formula & space group & case & lab value & theory & calculated band gap [eV] \\
\hline
Na3Ca2BiO6 & Fddd & (001) surface, 14.9 Å film & - & PBEsol & 1.58 \\
HfSiW & - & (100) slab, t ≈ 10 Å, outermost Hf atoms replaced with Ta & - & MGGAC & 0.00 \\
hexagonal Pt3U(10-10) & - & 9.8 Å thick & bulk Pt3U (P63/mmc): band gap = 0 eV (a metal, no gap) & optB86b-vdW+SOC & 0.00 \\
CuSn2 & - & (001) film, about 12 Å thick & - & HSE06 & 0.00 \\